First-principles data

At the PET-MAD-S 1.6 (machine-learned potential) level, KRb3Mg4Bi4 [I4mm] shows a volume of 35.2 Å³ per atom.
According to PBEsol, tetragonal Tl₂PtBr₄Cl₂ [No. 139] has a volume of 27.8 Å³ per atom.
According to r2SCAN+rVV10, L12 Ni3Ge [Pm-3m] (+1.6% uniaxial strain along [111], other dimensions held) has a density of states within about 0.2 eV of the Fermi level of 0.589 states/eV per atom, a mean Fermi velocity of 1.510 10⁵ m/s, an energy relative to the unstrained cell of 3.235 meV/atom and a uniaxial stress, positive in tension of 5.810 GPa.
At the vdW-DF-C09 level, rhombohedral NiSnF₆ [No. 148] (uniaxial [0001] strain of -3%) (remark: doubtful: it relaxed to a cell whose proportions differ from the given one's by over 8%; without LO-TO splitting) shows a highest zone-center phonon of 541 cm⁻¹.
According to LDA, orthorhombic Mg₃Rh₂Ni [No. 65] has a formation energy of -0.35 eV per atom.
According to PBEsol, HfIrCu2 [P4/mmm] has a bulk modulus of 194 GPa.
According to MACE-MPA-0 (machine-learned potential), tetragonal InB₃Sb₄ [No. 115] (remark: doubtful: it relaxed to a cell whose proportions differ from the given one's by over 8%) has a lowest optical phonon at the zone centre (negative if imaginary) of 45.81 cm⁻¹.
At the TPSS level, orthorhombic Cs₂PtCl₂Br₂ [No. 25] (remark: doubtful) shows an electron effective mass of 1.09 electron masses.
At the HISS level, rhombohedral In₄AlAs₄Sb [No. 160] (sheared by +0.75% between the [11̄00] and [112̄0] axes) shows a computed band gap of 0.91 eV.
According to CHGNet 0.3.0 (machine-learned potential), trigonal CdIr₂Sn₂ [No. 164] ((0001) in-plane biaxial strain of +1%) has a lowest optical phonon at the zone centre (negative if imaginary) of -39.15 cm⁻¹.
According to r2SCAN, rhombohedral MgBi₂HfO₆ [No. 146] has a lowest optical phonon at the zone centre (negative if imaginary) of 72.29 cm⁻¹.
At the mBEEF level, tetragonal Sr₂SiAl₇ [No. 115] shows a formation energy of -0.25 eV per atom.
According to LDA, tetragonal Zr₂MoCu [No. 123] has a density of states within about 0.2 eV of the Fermi level of 0.850 states/eV per atom and a mean Fermi velocity of 3.715 10⁵ m/s.
At the r2SCAN level, Ti₃C₂Sn MAX phase [No. 194] shows a density of states within about 0.4 eV of the Fermi level of 0.326 states/eV per atom.
At the PET-OMAD-S (machine-learned potential) level, CsRbLiRhBr6 [P3m1] shows a shear modulus (Hill average) of 5.07 GPa, a Young's modulus (Hill average) of 13.20 GPa, a highest zone-centre vibration of the computed cell of 291.9 cm⁻¹, an energy of mixing from Rb2LiRhBr6 and Cs2LiRhBr6 in the P-3m1 structure of 0.597 meV/atom and a Poisson's ratio (Hill average) of 0.302.
According to PBEsol, hexagonal LiHf₄InC₂ [No. 187] has a volume of 17.5 Å³ per atom.
At the r2SCAN level, rhombohedral CdGaAsS [No. 160] shows a computed smallest direct gap of 0.998 eV.
At the PBEsol+SOC level, orthorhombic Ti₃Zn₂Cd [No. 65] shows a density of states within about 0.2 eV of the Fermi level of 1.063 states/eV per atom, a largest spin moment on one atom of 0.475 μB and a largest orbital moment on one atom, in size of 0.010 μB.
According to HSE06, zircon-type HfSiO₄ ((110) plane strained biaxially by +2%, remaining dimensions unchanged) (remark: without LO-TO splitting) has a highest zone-center phonon of 973 cm⁻¹. In the lab, unstrained HfSiO4 (I41/amd) shows a highest zone-centre phonon of 1018 cm⁻¹ (Raman spectroscopy).
At the r2SCAN level, Ca2Pt3Sn [R-3m] shows a formation energy of -0.97 eV per atom.
According to HSE06, monoclinic Cd₂Sn₂PSb₃ [No. 5] has a formation energy of -0.10 eV per atom.
At the r2SCAN+SOC level, BeZn2Te3 [P3m1] shows a volume of 26.6 Å³ per atom.
At the r2SCAN level, tetragonal Ga₄SnSb₂Te [No. 121] shows a computed smallest direct gap of 0.355 eV.
According to rev-vdW-DF2, InBi [P4/nmm] (+2.4% biaxial strain in the (001) plane) has a lowest optical phonon at the zone centre (negative if imaginary) of 37.11 cm⁻¹.
According to PET-OMat-S (machine-learned potential), rhombohedral BaPbTe₂ [No. 166] has a shear modulus (Hill average) of 17.21 GPa, a Young's modulus (Hill average) of 43.84 GPa, an elastic constant C11 of 53.04 GPa, an elastic constant C12 of 16.97 GPa, an elastic constant C13 of 26.05 GPa and an elastic constant C33 of 46.61 GPa.
According to PBEsol, tetragonal SrPb₂Bi [No. 123] ((110) in-plane biaxial strain of +1.6%) has a lowest optical phonon at the zone centre (negative if imaginary) of 28.62 cm⁻¹.
According to LDA, monoclinic LuYO₃ [No. 10] (remark: doubtful) has an electron effective mass of 0.57 electron masses.
According to TM, hexagonal ScPt₂In [No. 194] has a formation energy of -0.84 eV per atom.
At the HSEsol level, trigonal Cs₂LiInCl₆ [No. 164] shows a computed smallest direct gap of 4.943 eV.
At the r2SCAN level, orthorhombic Al₄PAs₃ [No. 38] shows a lowest optical phonon at the zone centre (negative if imaginary) of 80.21 cm⁻¹, a mean lattice thermal conductivity at 300 K of 59.63 W/(m K) and a mean lattice thermal conductivity at 300 K with a single isotope of each element of 59.63 W/(m K).
According to PBEsol, cubic NaRa₂O₆Br [No. 225] (remark: without LO-TO splitting) has a highest zone-center phonon of 626 cm⁻¹.
According to TM, monoclinic In₃GaAlSb₅ [No. 8] (remark: doubtful: the cell isn't fully relaxed) has a hole mass (harmonic mean over directions) of 0.072 m_e.